With r2SCAN, we obtain for InP in P6_3/mmc (under 2 GPa pressure) a volume per atom of 21 Å^3/atom. Experimentally, InP (F-43m) at ambient pressure has a volume of 25.41 Å³/atom (diffraction).

Calculations on Mg3Zn2S5 in R-3m with LDA yield a volume per atom of 17 Å^3/atom.